According to DFT-PBEsol, AsKLi2O4 (I-42m, tetragonal) has a calculated energy band gap of 4.2 eV.

According to DFT-PBE, As4Fe3Ni (Pm, monoclinic) has a calculated energy band gap of 0.0 eV.

As measured, ClLi (Fm-3m) has an optical gap of 8.6 eV (lowest absorption peak). According to DFT (LDA), ClLi (P63mc, hexagonal) has a calculated energy band gap of 5.8 eV.

In the lab, Re (P63/mmc) shows a band gap of 0 eV (a metal, no gap). According to rev-vdW-DF2, fcc Re has a calculated energy band gap of 0.0 eV.

At the rVV10 level, Cl2Zn (R-3m, rhombohedral) shows a calculated energy band gap of 3.7 eV.

At the DFT-PBE level, Ta3Nb5N8 (P3m1) (+1% uniaxial strain along [0001]) shows a calculated energy band gap of 0.0 eV.

According to PBE+D3(BJ), matlockite-type BaClF (P4/nmm, tetragonal) (+1.6% (001) biaxial strain) has a calculated energy band gap of 5.5 eV.

According to DFT-r2SCAN, Sn3S4Se2 (P-3m1) has a calculated energy band gap of 1.0 eV.

According to DFT-PBE, AlAs2Ga (Ima2, orthorhombic) has a calculated energy band gap of 0.9 eV.

At the DFT-PBEsol level, Al2BiO6Sc (R3, rhombohedral) shows a calculated energy band gap of 2.9 eV.

Experimentally, BN (F-43m) has a band gap of 6.4 eV (zincblende, 300 K, indirect). According to HSE06@PBE, BN (F-43m) has a calculated energy band gap of 5.9 eV.

At the DFT-PBEsol level, CNa4S6Si (C2, monoclinic) shows a calculated energy band gap of 1.3 eV.

At the rSCAN level, HfSn2PtSe8 (C2/m) shows a calculated energy band gap of 0.4 eV.

According to DFT-PBE, AlLi2Ti (Fm-3m, cubic) has a calculated energy band gap of 0.0 eV.

According to DFT-PBE, CrInNa2O4 (C2/m, monoclinic) (+1.5% (001) biaxial strain) has a calculated energy band gap of 1.2 eV.

According to DFT-PBE, C2HfN2Zr3 (Cm, monoclinic) (+1.5% (100) biaxial strain) has a calculated energy band gap of 0.0 eV.

At the GW (G₀W₀@PBE) level, C5Si4Sn (P3m1, trigonal) (ε_[11-20] = +4.5%, uniaxial) shows a calculated energy band gap of 1.4 eV.

According to DFT-PBEsol, GeO8Si3 (P2/m, monoclinic) (ε_biax = +3% in the (001) plane, all other strains zero) has a calculated energy band gap of 3.0 eV.

According to DFT-PBEsol, Ag2CuSn (P3m1, trigonal) (pressure: 10 GPa) has a calculated energy band gap of 0.0 eV.

According to DFT-r2SCAN, Co6MnPt (P4/mmm, tetragonal) (+1.5% (100) biaxial strain) has a calculated energy band gap of 0.0 eV.

Experiment gives CdMnTe2 (alloy, F-43m) a band gap of 2.1 eV (293 K, optical absorption edge). At the PBE+U level, CdMnTe2 (Cm) shows a calculated energy band gap of 1.5 eV.

At the DFT-PBEsol level, CsCl-type CoSi (Pm-3m, cubic) (pressure: 1.5 GPa) shows a calculated energy band gap of 0.0 eV.

According to HSE06@PBE, B3GaN2P2 (Pmm2, orthorhombic) has a calculated energy band gap of 0.9 eV.

Measurements on Ga2AlN3 (alloy, P63mc) find a band gap of 4.09 eV (film, photoluminescence peak). According to HSE06@PBE, Ga2AlN3 (P3m1) (+0.5% biaxial strain in the (0001) plane) has a calculated energy band gap of 3.4 eV.

Experiment gives CMo2 (phase not stated) a band gap of 0 eV (a metal, no gap). According to WC, CMo2 (Fd-3m, cubic) has a calculated energy band gap of 0.0 eV.

According to GW (G₀W₀@PBE), HfZrO4 (P-4m2) (at 12 GPa) has a calculated energy band gap of 5.9 eV.

According to r²SCAN+D3(BJ)-ATM, CaNTe3 (R-3, rhombohedral) has a calculated energy band gap of 0.0 eV.

As measured, RuTi (B2, Pm-3m) at ambient pressure has a band gap of 0 eV (a metal, no gap). According to PBEsol+SOC, B2 RuTi (Pm-3m, cubic) (pressure: 4 GPa) has a calculated energy band gap of 0.0 eV.

At the DFT-PBE level, Al2NbO8Ta (Cm, monoclinic) (-3% (001) biaxial strain) shows a calculated energy band gap of 3.5 eV.

In the lab, unstrained ZnS (2H, P63mc) shows a band gap of 3.91 eV (2 K, gap at Gamma). According to GW (G₀W₀@PBE), wurtzite ZnS (P63mc) (+1% uniaxial strain along [0001]) has a calculated energy band gap of 3.2 eV.

In the lab, unstrained Bi4GeTe7 (layered, alternating Bi2Te3 quintuple and GeBi2Te4 septuple layers, PbBi4Te7 type, P-3m1) shows a band gap of 0.17 eV (single crystal, 23 K, ARPES). At the HSE03 level, Bi4GeTe7 (P-3m1, trigonal) (+3% (0001) biaxial strain) (remark: doubtful: the step to a band edge, which was taken from another method's bands, may not hold here) shows a calculated energy band gap of 0.5 eV.

According to DFT-PBE, Ti3Mo4 (C2/m) has a calculated energy band gap of 0.0 eV.